DFT results

PET-OMAD-S (machine-learned potential) run on zinc-blende strontium oxide finished: volume per atom = 21.2 A^3/atom; vs experiment: SrO (Fm-3m): volume 17.18 Å³/atom (diffraction)
r²SCAN run on tetragonal SrAgGa3 [#107] finished: resistivity ρ at 300 K = 16.1 uOhm cm
PET-OMat-S (machine-learned potential) run on trigonal HfNbRuN3 [#149] finished: C44 = 78.50 GPa, Voigt-Reuss-Hill Poisson ratio ν_VRH = 0.360, longitudinal sound speed in the polycrystalline material = 5.996 km s⁻¹, polycrystalline transverse sound velocity = 2.802 km s⁻¹, θD from elastic constants = 422.1 K
BLYP run on monoclinic Zn2Cd4Te5Se [#8] finished: electron band mass = 0.06 m₀
PBEsol run on Ta2CrTiMn2 [C2/m] finished: magnetic moment = 0.13 μB per atom
r²SCAN run on rhombohedral Al4Sb3As [#166], at 1.5 GPa finished: volume change = -2.007 %
PBEsol run on CsRb4ICl4 [Imm2] (remark: doubtful) finished: hole effective mass (harmonic mean over directions) = 1.851 m₀
LDA run on Ti2VSi3 [Amm2], +1.6% biaxial strain in the (100) plane, other dimensions held finished: mean density of states in a window of roughly ±0.2 eV centred on EF = 0.702 states/eV per atom
MACE-MPA-0 (machine-learned potential) run on YInO3 [P63/mmc] finished: volume per atom = 14.6 A^3/atom; vs experiment: YInO3 (P63cm): volume 13.86 Å³/atom (diffraction)
B3PW91 run on cubic Cs3NaS [#221], using the Cs3NaSe cell parameters finished: calculated lowest direct bandgap = 1.412 eV
PBEsol run on cubic ZrCoCuZn [#216] finished: C12 = 139.2 GPa, C44 = 49.21 GPa, maximum spin magnetic moment on a single atom = 0.352 μ_B, Voigt-Reuss-Hill Poisson ratio ν_VRH = 0.394, longitudinal sound speed in the polycrystalline material = 4.894 km s⁻¹, polycrystalline transverse sound velocity = 2.046 km s⁻¹
MGGAC run on rhombohedral Zn3MoO6 [#146], +2% (0001) biaxial strain, out-of-plane dimension fixed finished: calculated Eg = 2.25 eV